Computed values

Task: estimate the rVV10 result for Ir10NiAg (I4/mmm) (remark: doubtful: it includes the strain energy of another functional's geometry).
Answer: ΔH_f 0.16 eV per atom

Task: estimate the DFT (PBEsol) result for Y4Au3Cd (P4/mmm).
Answer: elastic stiffness constant C33 108.8 GPa, elastic stiffness constant C44 39.11 GPa, ν (Hill average) 0.327, longitudinal sound velocity v_l (polycrystalline) 3.660 km/s, speed of sound (shear waves, polycrystal) 1.855 km/s and Debye temperature from elastic constants 217.5 K

Q: What does HSE06 hybrid DFT give for In3GaP4 (P-4m2) (cell parameters taken from In3GaAs4)?
A: The computed energy band gap is 0.89 eV.
In experiments on In0.75Ga0.25P (P63mc), the band gap is 1.6 eV (nanostructure, 10 K, photoluminescence assigned to band-to-band emission).

Q: What does HSE06 hybrid DFT give for CaYCuS3 (C2/m) (remark: without LO-TO splitting)?
A: The maximum zone-center phonon frequency (no LO-TO splitting) is 309 1/cm.